DFT results

crystal & symmetry & functional & remark & result & experimental value \\
\hline
KCu2NbSe4 & Ama2 & r2SCAN+rVV10 & - & V/N 25.3 Å³/atom & volume = 25.42 Å³/atom (diffraction) \\
TlNiMo2O8 & No. 164 & r2SCAN+U & - & Tl 6s electron count per atom (filled states) 1.4; centre of gravity of the occupied Tl 6s states with respect to the top of the valence band -3.49 eV; Tl 6p electron count per atom (filled states) 0.6; centre of gravity of the occupied Tl 6p states with respect to the top of the valence band -4.14 eV; Ni 3d electron count per atom (filled states) 8.1; centre of gravity of the occupied Ni 3d states with respect to the top of the valence band -3.01 eV & - \\
La2IrZn2 & No. 12 & DFT (r2SCAN) & - & Drude plasma frequency 3.16 eV; root-mean-square Fermi velocity 3.76 ×10⁵ m/s; ρ·λ 19.8 ×10⁻¹⁶ Ω m²; minimum plasma energy ħω_p 2.73 eV; largest principal plasma frequency 3.74 eV; figure of merit ρλ along the optimal transport axis 14.2 ×10⁻¹⁶ Ω m² & - \\
KBiSn2F8 & No. 10 & r2SCAN+rVV10 & - & ΔE_hull 71 meV per atom; crystal binding energy relative to isolated atoms 4.04 eV atom⁻¹; mass density 5.46 g/cm3; heat of formation with spin-orbit effects included -2.529 eV atom⁻¹ & - \\
La5B4N9 & No. 57 & DFT (r2SCAN) & - & ΔE_hull 3 meV per atom; crystal binding energy relative to isolated atoms 6.43 eV atom⁻¹; mass density 6.01 g/cm3 & La5B4N9 (orthorhombic): density = 6 g/cm³ (single crystal, X-ray density) \\
TlZnRhF6 & No. 74 & DFT (r2SCAN) & - & average QTAIM atomic volume of Tl 33.6 Å3; average QTAIM atomic volume of Zn 8.4 Å3; average QTAIM atomic volume of Rh 12.1 Å3; average QTAIM atomic volume of F 14.0 Å3 & - \\
V2O2F3 & No. 2 & r2SCAN+U & - & valence band effective density of states Nv at 300 K 1.1e+20 cm⁻³; ΔE to next VB (same spin) 0.07 eV; magnitude of the VBM offset between spin channels 2.12 eV & - \\
Tl2Mn2TiS6 & No. 12 & DFT (r2SCAN) & - & DOS at EF with SOC 0.43 per eV per atom & - \\
Na3PO4 & Pmn21 & DFT (r2SCAN) & - & effective hole mass parallel to a 11 m_e; mh* along c 21 m_e & - \\
C12H10Cl2NNaO5 & No. 2 & r2SCAN+rVV10 & - & E_f -0.45 eV atom⁻¹ & - \\
CaSiO3 & P21/c & DFT (r2SCAN) & - & average Bader charge of Ca 1.64 e; average Bader charge of Si 3.31 e; average Bader charge of O -1.65 e & - \\
BaCa2MgIn4 & R-3m & DFT (r2SCAN) & - & real part of the dielectric constant at a wavelength of 633 nm -13; imaginary permittivity ε″ at 633 nm 19 & - \\
Ba8P3N & No. 21 & r2SCAN+rVV10 & - & principal EFG component Vzz at the N site -0.86 ×10²¹ V/m²; ηQ(N) 0.23; absolute value of the nuclear quadrupole coupling constant of nitrogen 0.426 MHz; position of the highest-frequency peak in the nitrogen NQR spectrum 0.344 MHz & - \\
Cd6FeO8 & No. 139 & r2SCAN+U & - & V/N 13.3 Å³/atom & - \\
La2Ni9Ga & No. 65 & DFT (r2SCAN) & metallic, and in good metals electrons carry most of the heat & B/G ratio 2.43; speed of longitudinal sound waves 5.10 km/s; transverse acoustic velocity 2.63 km/s; average sound velocity 2.95 km/s; Debye temperature TD 362 K; minimum lattice contribution to the thermal conductivity 0.98 W/(m K) & - \\
C9H4FeN2O4 & No. 14 & r2SCAN+rVV10 & - & elastic stiffness constant C46 5.4 GPa & - \\
GdCu2Si2 & I4/mmm & DFT (r2SCAN) & metallic, and in good metals electrons carry most of the heat & B/G ratio 1.53; speed of longitudinal sound waves 5.66 km/s; transverse acoustic velocity 3.35 km/s; average sound velocity 3.71 km/s; Debye temperature TD 440 K; minimum lattice contribution to the thermal conductivity 1.1 W/(m K) & - \\
SrInMoF6 & No. 163 & hybrid DFT (HSE06) & - & calculated direct gap Eg^dir 3.96 eV & - \\
Ba2ScP2 & No. 72 & r2SCAN+rVV10 & - & real part of the dielectric constant at a wavelength of 633 nm 5.9; imaginary permittivity ε″ at 633 nm 2.5 & - \\
MgAu6Zn6 & No. 191 & DFT (r2SCAN) & - & CIELAB lightness L* 90; color coordinate a* 1; b* value 3; C* value in CIELAB color space 3 & - \\
Pt3In & No. 139 & DFT (r2SCAN) & - & Pt 5d PDOS at EF (states/eV/Pt atom) 0.82; In 5s PDOS at EF (states/eV/In atom) 0.015; In 5p PDOS at EF (states/eV/In atom) 0.12 & - \\
Li4CeY3S8 & No. 166 & DFT (r2SCAN) & - & electron eff. mass (ab plane) 0.56 m_e; electron effective mass along c 0.66 m_e & - \\
C8H10Cl2N6Zn & C2/c & hybrid DFT (HSE06) & - & calculated bandgap energy 3.08 eV & - \\
BiMnS2Cl & No. 62 & DFT (r2SCAN) & - & ΔE to next VB (same spin) 0.00 eV & - \\
KCuFeCl5 & No. 15 & r2SCAN+U+rVV10 & - & E_f -1.27 eV atom⁻¹ & - \\
Ba2NiZn6 & No. 164 & DFT (r2SCAN) & - & Ba 5d PDOS at EF (states/eV/Ba atom) 0.99; Ni 3d PDOS at EF (states/eV/Ni atom) 0.43; Zn 3d PDOS at EF (states/eV/Zn atom) 0.007 & - \\
Y2O2Te & No. 139 & DFT (r2SCAN) & - & principal EFG component Vzz at the Y site 7.83 ×10²¹ V/m²; ηQ(Y) 0.00; principal EFG component Vzz at the O site 0.83 ×10²¹ V/m²; ηQ(O) 0.00; absolute value of the nuclear quadrupole coupling constant of oxygen 0.514 MHz; position of the highest-frequency peak in the oxygen NQR spectrum 0.154 MHz & - \\
MgGa2P2 & P63/mmc & DFT (r2SCAN) & - & principal EFG component Vzz at the Mg site 0.15 ×10²¹ V/m²; ηQ(Mg) 0.00; absolute value of the nuclear quadrupole coupling constant of magnesium 0.705 MHz; position of the highest-frequency peak in the magnesium NQR spectrum 0.212 MHz; principal EFG component Vzz at the Ga site -6.27 ×10²¹ V/m²; ηQ(Ga) 0.00 & - \\
Zn4V2O9 & No. 4 & DFT (r2SCAN) & - & average QTAIM atomic volume of Zn 10.0 Å3; average QTAIM atomic volume of V 7.2 Å3; average QTAIM atomic volume of O 14.0 Å3 & - \\
La2Pd4InGa3 & No. 115 & DFT (r2SCAN) & - & wavelength of the dip in reflectivity 420 nm; reflectance at the dip 36 % & - \\
Bi2Te3 & No. 12 & r2SCAN+rVV10 & - & pressure coefficient of the band gap dE_g/dP -167 meV/GPa; calculated V(dE_g/dV) 3.55 eV; calculated hydrostatic deformation potential of the lowest direct gap (dE/d ln V) 2.94 eV; bulk modulus 21.2 GPa & Bi2Te3 (R-3m): pressure slope of the gap = -20 meV/GPa, bulk modulus = 37.4 GPa (at room temperature) \\
Cs2RbEuF6 & No. 14 & r2SCAN shifted to the HSE06 gap & - & long-wavelength refractive index 1.41; ε_inf 2.00; refractive index at a wavelength of 589 nm 1.42; birefringence in the long-wavelength limit 0.002; birefringence at 589 nm 0.002; constringence 120 & - \\